- monoclinic Ca2MnSbO6 (C2/m, No. 12), +1.2% shear deformation between [001] and [010]: LDA (remark: not the ground state) calculated band gap 0.46 eV
- monoclinic Sc2Bi4O9 (C2/m, No. 12): HSE06 calculated band gap 1.77 eV
- tetragonal Ni12AlP3 (P4/mmm, No. 123), -0.8% biaxial strain parallel to (100): r2SCAN+rVV10 calculated band gap 0.00 eV
- orthorhombic Ni3Co2 (Cmmm, No. 65): HSE06 calculated band gap 0.00 eV
- tetragonal Ba2TiPbO6 (P4/mmm, No. 123): WC calculated band gap 0.00 eV
- tetragonal YTaN2O (P4mm, No. 99), under 5 GPa pressure: TPSSh calculated band gap 1.55 eV [measured: YTaN2O (alloy, Pnma) at ambient pressure: band gap = 2.1 eV (diffuse reflectance)]
- CO2 (Pbcn), at 6 GPa: HSE06+D3 calculated band gap 8.68 eV
- trigonal ordered Sr0.5Ca0.5O (P-3m1, No. 164): HSE06 calculated band gap 4.57 eV
- tetragonal MgAu4As2 (P4_2/mnm, No. 136): HSE06 calculated band gap 0.00 eV
- orthorhombic Mg2Pb3S3Se2 (Imm2, No. 44), +2% biaxial strain parallel to (001): PBEsol calculated band gap 0.82 eV
- rhombohedral NiZrO3 (R-3, No. 148): HSE12s calculated band gap 5.63 eV
- orthorhombic Mg3YLu2Ir2Au (Amm2, No. 38): r²SCAN calculated band gap 0.00 eV
- monoclinic Sr5BiPO2 (Cm, No. 8): HSEsol calculated band gap 1.56 eV
- tetragonal TaNi2Al5 (I4/mmm, No. 139), under 6 GPa pressure: HISS+SOC calculated band gap 0.00 eV
- trigonal PbCd2SeTe2 (P3m1, No. 156), under 1 GPa pressure: HSE06 calculated band gap 1.09 eV
- trigonal Sn3HfS3Se5 (P3m1, No. 156): HSE06 calculated band gap 1.39 eV
- tetragonal Sr2Sc2O5 (P4/mmm, No. 123), uniaxial [100] strain of -2%: HSE06 calculated band gap 3.53 eV
- Ag2TeCl6 (R3), R3 order with 33% unlike pairs: HSE06+D3(BJ) (remark: doubtful: a label or description may not fit the structure that was computed) calculated band gap 2.03 eV
- tetragonal Sc2CrNi9 (P4/mmm, No. 123), +1.5% axial strain along [001] at fixed cross-section: PBEsol+DMFT calculated band gap 0.00 eV
- AgAuGa2S4 (P2221): TASK calculated band gap 1.54 eV
- rhombohedral LiTaSe3 (R3c, No. 161): GW (G0W0 from r2SCAN) calculated band gap 1.09 eV
- rhombohedral Al4Si3GeO14 (R-3m, No. 166), lattice parameters set to Sc4Si3GeO14 values: HSE06 calculated band gap 3.99 eV
- monoclinic C10H8N2 (P2_1/c, No. 14), uniaxial [001] strain of +2%: LDA calculated band gap 3.13 eV
- tetragonal uranium diarsenide (P4/nmm, No. 129): PBEsol calculated band gap 0.00 eV [measured: band gap = 0 eV (a metal, no gap)]